Within DFT-PBEsol, tetragonal ordered Hf0.25Zr0.75O2 (P-4m2, no. 115) (under biaxial strain of +1.6% in the (110) plane) is found to have a cell volume per atom of 11 Å³ per atom.
trigonal ordered In0.5Ga0.25Al0.25N (P3m1, no. 156) (P3m1 ordered phase, 10% dissimilar pairs) was studied in GFN1-xTB (tight binding), where its cell volume per atom equals 15 Å³ per atom.
monoclinic BaPCl (Cc, no. 9) (under biaxial strain of -1% in the (001) plane) was studied in DFT (r2SCAN), where its cell volume per atom equals 31 Å³ per atom.
orthorhombic ordered SnS0.5Se0.5 (Pmn2_1, no. 31) was studied in rev-vdW-DF2, where its cell volume per atom equals 26 Å³ per atom.
As measured, NiZn (P4/mmm) has a volume of 12.19 Å³/atom (diffraction). β1-NiZn (P4/mmm, no. 123) was studied in DFT-PBEsol, where its cell volume per atom equals 12 Å³ per atom.
Within DFT (LDA), Al3Ga2N3Sb2 (R3m) is found to have a cell volume per atom of 16 Å³ per atom.
tetragonal ordered Cd0.5Hg0.5S (P-4m2, no. 115) (under biaxial strain of -0.75% in the (001) plane) was studied in Stillinger-Weber (force field), where its cell volume per atom equals 25 Å³ per atom.
Within DFT-PBEsol, tetragonal BaCuZrO4 (I4mm, no. 107) is found to have a cell volume per atom of 13 Å³ per atom.
Measurements on CoGa3 (P42/mnm) find a volume of 15.60 Å³/atom (diffraction). tetragonal CoGa3 (P4_2/mnm, no. 136) was studied in SevenNet-l3i5 (machine-learned potential), where its cell volume per atom equals 16 Å³ per atom.
Within DFT-PBEsol, tetragonal BaSr2Sn3O9 (P4/mmm, no. 123) is found to have a cell volume per atom of 14 Å³ per atom.
Within DFT-PBEsol, Sr2HfNbO6 (P4/mmm) is found to have a cell volume per atom of 13 Å³ per atom.
trigonal CSi2 (P-3m1, no. 164) was studied in DFT-PBEsol, where its cell volume per atom equals 13 Å³ per atom.
Within DFT-PBEsol, tetragonal MnFe2Ni3 (P4/mmm, no. 123) (under biaxial strain of +0.5% in the (001) plane) is found to have a cell volume per atom of 11 Å³ per atom.
Within CHGNet 0.3.0 (machine-learned potential), Sr3ZnIrO6 (R-3c) is found to have a cell volume per atom of 14 Å³ per atom.
cubic MgPtAgGa (F-43m, no. 216) (pressure: 4 GPa) was studied in DFT-PBEsol, where its cell volume per atom equals 15 Å³ per atom.
Within DFT-PBE, hexagonal La2ScAlO6 (P-6m2, no. 187) is found to have a cell volume per atom of 15 Å³ per atom.